DFT results

formula; symmetry; functional; volume [Å³ per atom]; experiment
Hg₃Nb₃Ta₆N₄; P3̄1m; PBEsol; 14.8; -
HfLuBa₂HO₅; P4/mmm; HSEsol; 14.7; -
Pd₄YBaGe₂Si₂; P4/mmm; r2SCAN; 19.5; -
Gd5IrTe4; I4/m; r²SCAN+rVV10; 29.4; -
Ga₂Ni₉Fe; P3̄m1; r2SCAN; 11.0; -
BiLi₇Se₂; Ibam; r²SCANh; 18.4; -
AcRh; Pnma; r2SCAN; 26.0; -
GaBa₃Te₄Br; I4/mcm; PBEsol; 34.3; -
ScLiC; F4̄3m; r2SCAN; 12.5; -
PrCs₂Te₂Br; P3̄m1; r²SCAN+rVV10; 43.0; -
ZnTl₂GeTe₄; I4̄2m; r²SCAN+rVV10; 30.4; -
double perovskite lanthanum magnesium titanate; -; r2SCAN; 12.2; volume 12.10 Å³/atom (diffraction)
Ga₁₆PdCa₇Se₁₆S₁₆; P2; r²SCANh; 23.8; -
CoRbSe₂; C2/c; r²SCAN+rVV10; 28.1; -
AlMg₇O₇; P4/mmm; r2SCAN; 9.9; -
Nb₄CN₄; I4/m; r2SCAN; 11.6; -
Zn₁₅Mg₁₆KTe₃₁I; Cm; HSEsol; 31.2; -
Bi₄Sr₉Ba₃I₄Br₈; P4/mmm; HSE06; 42.5; -
In17CmAs6Se36; P1; r²SCAN+rVV10; 27.5; -
KSiF₅; R3m; r2SCAN; 18.4; -
Zr6ON6; R3m; r2SCAN; 12.1; -
CuAg₂AsSe₄; I4̄; r²SCAN+rVV10; 23.9; -
Y2Be2O5; P-1; PBE0; 12.5; -
Sr2Ru2Al2B; I4/mmm; r2SCAN; 22.1; -